IrCoSi2 (P21, No. 4); PET-OMat-S (machine-learned potential); VRH shear modulus G: 80.08 GPa; Hill-averaged Young's modulus: 215.6 GPa
AlNaGe (F-43m, No. 216); PBEsol; VRH shear modulus G: 33.58 GPa; Hill-averaged Young's modulus: 81.74 GPa; single-crystal elastic constant C11: 104.8 GPa; single-crystal elastic constant C12: 19.80 GPa; single-crystal elastic constant C44: 28.66 GPa
SnS (Fm-3m, No. 225), cell parameters taken from PbS; MACE-MPA-0 (machine-learned potential); VRH shear modulus G: 21.31 GPa; Hill-averaged Young's modulus: 54.02 GPa; single-crystal elastic constant C11: 83.83 GPa; single-crystal elastic constant C12: 16.19 GPa; single-crystal elastic constant C44: 15.50 GPa; ν_VRH: 0.268 [measured: unstrained SnS (Pnma): shear modulus = 14.5 GPa (ultrasonic pulse echo), Young's modulus = 39.6 GPa (ultrasonic pulse echo), Poisson's ratio = 0.251 (polycrystal, 97% dense, ultrasonic longitudinal and transverse speeds)]
cubic PbCsBr3 (Pm-3m, No. 221); PBE; VRH shear modulus G: 7.98 GPa; Hill-averaged Young's modulus: 20.95 GPa; single-crystal elastic constant C11: 42.96 GPa; single-crystal elastic constant C12: 6.49 GPa; single-crystal elastic constant C44: 4.24 GPa [measured: C44 = 2.45 GPa (at 420 K, by inelastic neutron scattering, on a single crystal); PbCsBr3 (Pnma): Young's modulus = 15.8 GPa]
Al6TeO12 (R-3); PET-OMat-S+D3(BJ) (machine-learned potential); VRH shear modulus G: 114.3 GPa; Hill-averaged Young's modulus: 292.1 GPa; single-crystal elastic constant C11: 373.7 GPa; single-crystal elastic constant C12: 133.1 GPa; single-crystal elastic constant C13: 156.9 GPa; single-crystal elastic constant C33: 329.3 GPa
Sn3CO8 (C2, No. 5); SevenNet-0+D3(BJ) (machine-learned potential); VRH shear modulus G: 33.77 GPa; Hill-averaged Young's modulus: 91.66 GPa
Sn8AuCo (C222, No. 21); MACE-MPA-0 (machine-learned potential); VRH shear modulus G: 17.54 GPa; Hill-averaged Young's modulus: 47.65 GPa; ν_VRH: 0.358; longitudinal wave velocity of the polycrystalline aggregate: 3.101 km/s; v_t (polycrystal): 1.458 km/s; Θ_D (elastic): 168.8 K
Cu3NaS2 (C2/m, No. 12); PBEsol; VRH shear modulus G: 17.42 GPa; Hill-averaged Young's modulus: 47.04 GPa; ν_VRH: 0.350; longitudinal wave velocity of the polycrystalline aggregate: 3.954 km/s; v_t (polycrystal): 1.898 km/s
rock-salt MgTe; r2SCAN; VRH shear modulus G: 33.98 GPa; Hill-averaged Young's modulus: 83.12 GPa; ν_VRH: 0.223; longitudinal wave velocity of the polycrystalline aggregate: 4.460 km/s; v_t (polycrystal): 2.663 km/s; Θ_D (elastic): 295.0 K
Cs2AgYCl6 (Fm-3m); SevenNet-l3i5 (machine-learned potential); VRH shear modulus G: 6.85 GPa; Hill-averaged Young's modulus: 18.65 GPa; single-crystal elastic constant C11: 31.43 GPa; single-crystal elastic constant C12: 18.02 GPa; single-crystal elastic constant C44: 6.94 GPa; ν_VRH: 0.362
TiO2 (Fd-3m, No. 227); r2SCAN; VRH shear modulus G: 18.41 GPa; Hill-averaged Young's modulus: 52.01 GPa; ν_VRH: 0.412; longitudinal wave velocity of the polycrystalline aggregate: 8.224 km/s; v_t (polycrystal): 3.176 km/s; Θ_D (elastic): 370.6 K [measured: TiO2 (phase not stated): shear modulus = 115 GPa, longitudinal speed of sound = 9.26 km/s (298 K); TiO2 (rutile, P42/mnm): Young's modulus = 293 GPa (isotropic average), Poisson's ratio = 0.29 (isotropic polycrystalline average), transverse speed of sound = 5.4 km/s (single crystal); TiO2 (tetragonal): Debye temperature = 760 K (single crystal)]
KI (P63/mmc, No. 194), pressurized to 1 GPa; PBE+D3; VRH shear modulus G: 5.54 GPa; Hill-averaged Young's modulus: 14.83 GPa; single-crystal elastic constant C11: 19.56 GPa; single-crystal elastic constant C12: 14.14 GPa; single-crystal elastic constant C13: 11.02 GPa [measured: KI (Fm-3m) at ambient pressure: shear modulus = 6.21 GPa, Young's modulus = 15 GPa (polycrystal, 298 K)]